Formula  Space group  Theory  Result  expt.
NH4SnF3  Cm  a fit to the RPA's screening (on r2SCAN's bands)  inverse range of the screening 1.25 Å⁻¹  -
Cu2PrSi2  I4/mmm  phonons alone in r2SCAN, at 300 K  mean free path of electrons at 300 K in r2SCAN 16.2 nm  -
In2RuLi  Fm-3m  r2SCAN  share of sunlight that a flat surface absorbs 36 %; plasmonic quality −ε1/ε2 at 633 nm 0.45; reflectance at 633 nm 58 %; transmittance of daylight through a film 10 nm thick 35 %; contrast of the reflectance between polarisations at 633 nm 0 points; ratio of the second-greatest to the greatest of the three principal plasma energies 1  -
In3ICl2  C2/m  r2SCAN+rVV10  net moment 0.0 μB/atom  -
RaGeB2O6  R-3  r2SCAN  energy of formation -2.5 eV/atom  -
Cs2SiP2  Ibam  r2SCAN+rVV10  volume 32 Å³/atom  volume = 32.66 Å³/atom (diffraction)
TlLi7  Fm-3m  r2SCAN  density 2.72 g/cm³; energy above competing phases 26 meV/atom; cohesive energy 1.76 eV/atom; states at Fermi level 0.40 per eV per atom  -
Rh2CsAs2  I4/mmm  r2SCAN+rVV10  volume 23 Å³/atom  -
IrKH4  P4/mmm  r2SCAN  volume 11 Å³/atom  -
Ru2TiSi  Fm-3m  r2SCAN, quasi-harmonic to first order  mean linear thermal expansion at 300 K by r2SCAN 6.5 10⁻⁶/K; mean linear thermal expansion from 300 to 1000 K by r2SCAN 7.1 10⁻⁶/K; mean Grüneisen parameter at 300 K by r2SCAN 1.85  -
Sr2Ge2TeO9  I222  r2SCAN  net moment 0.0 μB/atom  -
TiSi2O6  C2/c  r2SCAN+rVV10  density 2.78 g/cm³; energy above competing phases 65 meV/atom; cohesive energy 6.61 eV/atom  -